DFT results

crystal	symmetry	system	method	remark	result	measured
Ni2Cu5	R-3m	-	MEAM (force field)	-	C44 51.60 GPa; VRH Poisson's ratio 0.324; longitudinal wave velocity of the polycrystalline aggregate 5.142 km/s; polycrystalline shear wave velocity 2.626 km/s; θD from elastic constants 387.6 K	-
CdTiO2Te	P4/mmm	-	optB86b-vdW	-	V/N 17.6 Å3/atom	-
monoclinic Fe5Pt2	C2/m	-	DFT (PBEsol)	-	ΔEf 0.00 eV/atom	-
AuBSi	P63/mmc	on the lattice of AgBSi	DFT (PBEsol)	-	calculated Eg 0.00 eV	-
cubic K3MoF6	Fm-3m	-	HSE06@PBE	-	maximum atom-resolved spin moment 2.457 Bohr magnetons	-
orthorhombic Ta2O5	Pmmn	+3% biaxial strain in the (100) plane	DFT (PBEsol)	-	V/N 14.3 Å3/atom	unstrained Ta2O5 (Pmmm): volume 12.73 Å³/atom (diffraction)
hexagonal WMoP2Br2	P-6m2	-	rev-vdW-DF2	-	ΔEf -0.05 eV/atom	-
trigonal Ga4Se3S	P3m1	P3m1 order with 0% unlike pairs	PBE+D3(BJ)	-	V/N 23.6 Å3/atom	-
rhombohedral GeTiCSn	R3m	-	r2SCAN meta-GGA	-	calculated Eg 0.00 eV	-
trigonal LaScO3	P3m1	-	DFT (PBEsol)	without LO-TO splitting	maximum zone-center phonon frequency (no LO-TO splitting) 576 cm^-1	-
alpha-BeSO4	-	at 8 GPa	DFT (PBE)	-	static k value 4.5	-
monoclinic CuMn2AsSe4	Cm	-	MACE-MPA-0+D3(BJ) (machine-learned potential)	without LO-TO splitting	maximum zone-center phonon frequency (no LO-TO splitting) 238 cm^-1	-
tetragonal TiSiO4	I4_1md	at 6 GPa	DFT (PBE)	-	V/N 9.1 Å3/atom	-
In2Te5	I4/m	-	PET-MAD-S 1.6 (machine-learned potential)	-	V/N 36.1 Å3/atom	In2Te5 (C2/c): volume 35.19 Å³/atom (diffraction)
monoclinic MnFe4Ni5	P2/m	-	DFT (PBE)	-	net spin moment 1.49 μB per atom	-
AuInGa4Se8	F-43m	-	MACE-MPA-0 (machine-learned potential)	-	ΔEf -0.41 eV/atom	-
cubic AuPdIn	F-43m	-	r2SCAN meta-GGA	doubtful: it includes the strain energy of another functional's geometry	ΔEf -0.19 eV/atom	-
orthorhombic WMoIr2Co4	Amm2	+3.6% shear strain between [001] and [100]	r2SCAN meta-GGA	-	density of states within about 0.2 eV of the Fermi energy 0.476 states/eV per atom; spin polarization near EF 5.93 %; maximum atom-resolved spin moment 1.201 Bohr magnetons	-
cubic NbN	Fm-3m	-	DFT (PBE)	-	V/N 10.9 Å3/atom	volume 10.57 Å³/atom (diffraction)
monoclinic Ge4SSeTe2	Pm	-	rSCAN	doubtful: it includes the strain energy of another functional's geometry	ΔEf -0.08 eV/atom	-
orthorhombic BN	Fmm2	-1% uniaxial strain along [010]	DFT-LDA	-	V/N 8.7 Å3/atom	unstrained BN (F-43m): volume 5.91 Å³/atom (diffraction)
tetragonal YNi2Si2	I4/mmm	-0.8% uniaxial strain along [100]	PET-OMat-S (machine-learned potential)	-	V/N 14.9 Å3/atom	unstrained YNi2Si2 (I4/mmm): volume 14.97 Å³/atom (diffraction)
monoclinic ScTaCl8	P2	-	r2SCANh	-	calculated smallest direct gap 3.118 eV	-
cubic perovskite CsPbF3	-	-	WC	-	effective mass of electrons 0.41 m_0	-